{"compound": "zircon O4ScV", "system": "-1.2% [001] uniaxial strain", "measured": "unstrained O4ScV (I41/amd): volume = 11.72 Å³/atom (diffraction)", "method": "vdW-DF3-opt2", "V/N [Å³/atom]": 11.7}
{"compound": "MgLaNi2Sb2", "space_group": "P-3m1", "method": "HSE06", "DOS within ~0.2 eV of EF [states/eV per atom]": 0.346}